First-principles data

We ran HSE on InGaAl2N4 in R-3m (under 5 GPa pressure) and found that its calculated energy band gap is 3.6 eV.
We ran HSE on HfTaPt10 in C2/m ((001) biaxial strain, ε = -3%) and found that its calculated energy band gap is 0.0 eV.
We ran GW (G0W0 from HSE06) on Ge3Si in P3m1 ((0001) biaxial strain, ε = +1%) and found that its calculated energy band gap is 0.8 eV.
When tantalum digermanide in I4/mmm (using the MoGe2 cell parameters) is calculated with HISS, the calculated energy band gap is 0.0 eV. Experimentally, unstrained TaGe2 (C40, P6222) has a band gap of 0 eV (a metal, no gap).
We ran GGA-PBEsol on Ni2AuGa in P4/mmm ((001) biaxial strain, ε = +2.4%) and found that its calculated energy band gap is 0.0 eV.
When MgGeTeO6 in P312 is calculated with DD-RSH-CAM, the calculated energy band gap is 6.7 eV.
When Na2ZnGeTe4 in I-4 is calculated with r²SCAN+rVV10, the calculated energy band gap is 1.3 eV.
When Cu7Co in Fm-3m is calculated with GGA-PBEsol (remark: not the ground state), the calculated energy band gap is 0.0 eV.
We ran HSE12 on VW3CN3 in P-6m2 and found that its calculated energy band gap is 0.0 eV.
We ran HSE on gallium(II) oxide in Immm and found that its calculated energy band gap is 3.0 eV.
When Al2BP3 in P3m1 is calculated with DFT-LDA, the calculated energy band gap is 0.9 eV.
When BeCdSeTe in Pmm2 is calculated with GLLB-SC, the calculated energy band gap is 1.9 eV.
When half-Heusler YPdSb ((001) biaxial strain, ε = -1.2%) is calculated with B3LYP, the calculated energy band gap is 0.9 eV.
When barium calcium tungsten oxide in I4/m is calculated with HSE, the calculated energy band gap is 4.3 eV. As measured, it has a band gap of 3.6 eV (powder, diffuse reflectance).
We ran PBE0+SOC on scandium sesquiselenide in Pnma ((001) biaxial strain, ε = +1.5%) and found that its calculated energy band gap is 1.5 eV. In experiments on unstrained Sc2Se3 (Fddd), the band gap is 2.13 eV.
When ScNi3B2 in P6/mmm is calculated with HISS, the calculated energy band gap is 0.0 eV.
When Nb2O2IBr3 in P1 (+1% uniaxial strain parallel to [010]) is calculated with HISS, the calculated energy band gap is 2.1 eV.
When MgPb4Se2S3 in Imm2 is calculated with PBE0, the calculated energy band gap is 1.4 eV.
We ran r²SCAN on GaAl3As3Sb in Cm (-1.5% (100) biaxial strain, out-of-plane dimension fixed) and found that its calculated energy band gap is 1.1 eV.
We ran HSE03 on AgSnGaF6 in P312 and found that its calculated energy band gap is 3.9 eV.
We ran HSE on Sb2OSe2 in Cmc21 and found that its calculated energy band gap is 0.9 eV.
When Mg3Cd3Zn4Sn2 in I4/mmm is calculated with HISS, the calculated energy band gap is 0.0 eV.
We ran r²SCAN+D3(BJ)-ATM on Ga3AlO6 in R-3 and found that its calculated energy band gap is 3.8 eV. When Al0.5Ga1.5O3 (alloy, monoclinic beta, C2/m) is measured, the band gap is 5.15 eV (film, XPS energy loss onset).
We ran r²SCAN on SnSiO3 in R-3 (using the ZnSiO3 cell parameters) (remark: doubtful: a control may not isolate what it is meant to, or may not be quite as described) and found that its calculated energy band gap is 1.0 eV.
When Ag2BiGaSe4 in I-4 (on the lattice of Ag2InGaSe4) is calculated with r²SCAN, the calculated energy band gap is 1.4 eV.
When BaMn2Sb2 in I4/mmm (+2% uniaxial strain parallel to [100]) is calculated with vdW-DF-C09 (remark: not the ground state), the calculated energy band gap is 0.0 eV. When unstrained BaMn2Sb2 (tetragonal ThCr2Si2-type, I4/mmm) is measured, the band gap is 0.41 eV (four-probe electrical resistivity).
When KNa2SbS2Se2 in Fmm2 is calculated with HSE, the calculated energy band gap is 2.7 eV.
When Cd4SSeTe2 in R3m (+1% biaxial strain in the (0001) plane, other dimensions held) is calculated with HSE, the calculated energy band gap is 0.9 eV.
When gallium(III) antimonide in Pa-3 is calculated with HSE, the calculated energy band gap is 0.0 eV. In experiments on GaSb (F-43m), the band gap is 0.67 eV.
When tetragonal strontium tungsten oxide ([110] axis strained by +1.5%, remaining dimensions unchanged) is calculated with HSE, the calculated energy band gap is 6.0 eV.
When Cr2Ta2C3 in C2/m is calculated with GGA-PBEsol, the calculated energy band gap is 0.0 eV.
When CdO in Fm-3m (+0.8% biaxial strain in the (001) plane) is calculated with HISS, the calculated energy band gap is 1.8 eV. As measured, unstrained CdO (rocksalt, Fm-3m) has a band gap of 0.84 eV (300 K, indirect).